DFT results

| compound | symmetry | system | method | calculated E_gap [eV] | experimental value |
|---|---|---|---|---|---|
| Zr2GeAsTe2 | P-4m2 | - | LDA | 0.00 | - |
| Sn3Ge8Pb | P3m1 | - | sX-LDA | 0.00 | - |
| Be2CuGaTe4 | I-42m | - | DD-r²SCANH | 1.69 | - |
| Cd6S5Te | Cm | - | GW (G0W0@PBE) | 1.08 | - |
| ordered AlP0.5As0.25Sb0.25 | Amm2 | under biaxial strain of -0.75% in the (001) plane | PBEsol | 0.28 | - |
| In2Bi2Se5 (indium bismuth selenide) | P-3m1 | under biaxial strain of -4.5% in the (0001) plane | LDA (VWN) | 0.00 | - |
| BaSrCdAs2 | Cmc21 | -2% biaxial strain in the (001) plane | HSE06 | 1.19 | - |
| ScIr2Ga2 intermetallic | I4/mmm | cell parameters taken from LaIr2Ga2 | HSE06 | 0.00 | - |
| ordered Mg0.5Cd0.25Zn0.25Te | Pmm2 | applied [010]–[100] shear of +2.25% | GW (G0W0@HSE06) | 2.85 | - |
| MgCd4ZnSe6 (magnesium cadmium zinc selenide) | P3m1 | - | GLLB-SC | 1.79 | - |
| reidite (ZrSiO4) | I41/a | +2.4% biaxial strain in the (001) plane | PBEsol | 4.06 | unstrained ZrSiO4 (amorphous): band gap 6.0 eV |
| ordered SrZn0.5Cd0.5OS | Cm | - | DD-r²SCANH | 4.13 | - |
| Rb2ZrBr6 (rubidium zirconium bromide) | Fm-3m | cell parameters taken from Rb2ZrCl6 | r²SCAN | 2.90 | - |
| La2O2Se | P-3m1 | - | HSE06 | 3.38 | - |
| ordered In0.5Ga0.5P0.5As0.5 | P3m1 | under biaxial strain of +0.8% in the (10-10) plane | HSE06 | 0.70 | - |
| Li2Hg2TeSe | C2/m | - | HSE06 | 1.22 | - |
| moncheite (PtTe2) | - | ε_[11-20] = -0.5%, uniaxial | r²SCAN+SOC | 0.00 | PtTe2 (layered 1T, P-3m1): band gap 0.5 eV (monolayer, scanning tunneling spectroscopy) |
| GeO2 | Ama2 | - | Hartree-Fock | 14.56 | GeO2 (rutile, P42/mnm): band gap 4.68 eV |
| WSn3S6Se2 | P3m1 | - | mBEEF | 0.00 | - |
| ScCu4Cd intermetallic | F-43m | under biaxial strain of +2.4% in the (110) plane | r²SCAN | 0.00 | - |
| AlBiPAs | R3m | - | MS-PBEl | 0.00 | - |
| Sc3MgGa2 intermetallic | P4/mmm | cell parameters taken from Sc3ZnGa2 | HSE06 | 0.00 | - |
| Mn5Al3 intermetallic | Im-3m | - | PBEsol | 0.00 | - |
| AgCaSeBr | R-3m | - | rVV10 | 1.42 | - |